[vdW-DF-C09] Ti-W-Al-Sn compound Ti4W2AlSn in R-3m: formation enthalpy = -0.2 eV atom⁻¹
[GFN1-xTB (tight binding)] white tin (tin), (001) biaxial strain, ε = +1.5%: average volume per atom = 23 Å^3/atom; vs experimental value: unstrained Sn (I41/amd): volume = 27.05 Å³/atom (diffraction)
[SevenNet-l3i5 (machine-learned potential)] orthorhombic perovskite barium titanate, (100) biaxial strain, ε = +2.4%: average volume per atom = 14 Å^3/atom; vs experimental value: unstrained BaTiO3 (Amm2): volume = 12.85 Å³/atom (diffraction)
[MACE-MPA-0 (machine-learned potential)] Fe-Co compound Fe7Co in P2/m (remark: without LO-TO splitting): top zone-centre optical mode = 272 cm^-1